Mg4 Pb1 S3 Se2 in Imm2 by PET-MAD-S 1.6 (machine-learned potential) → volume 26.4 Å³ per atom
Nb-Mo compound Nb2Mo5 in C2/m by r2SCAN+rVV10 → volume 16.1 Å³ per atom
Ca4Ag3Ge in R-3m, -1.6% uniaxial strain along [11-20] by PBEsol → volume 23.6 Å³ per atom
zirconium palladium selenide Zr6PdSe2 in P-62m, under 10 GPa pressure by r2SCAN → volume 18.8 Å³ per atom
Sn2H2Cl4 in P21/c by HSE06+D3(BJ) → volume 24.9 Å³ per atom
Se2 Te1 Zn3 in I-4m2 by r2SCAN → volume 24.6 Å³ per atom
indium zirconium nitride InZrN2 in P4/mmm by PBEsol → volume 12.5 Å³ per atom
Al-Ga compound AlGa in Cmcm by SG4 → volume 17.9 Å³ per atom
indium silicide In2Si7 in P-31m by PBEsol → volume 17.5 Å³ per atom
Co4Fe3Pd in P-6m2 by MACE-MPA-0 (machine-learned potential) → volume 12.0 Å³ per atom
alpha-arsenic telluride in C2/m, +3% [001] uniaxial strain by rev-vdW-DF2 → volume 29.2 Å³ per atom [measured: unstrained As2Te3 (C2/m): volume = 28.25 Å³/atom (diffraction)]
Fe-Co-Mn compound Fe5CoMn6 in Immm by r2SCAN → volume 13.4 Å³ per atom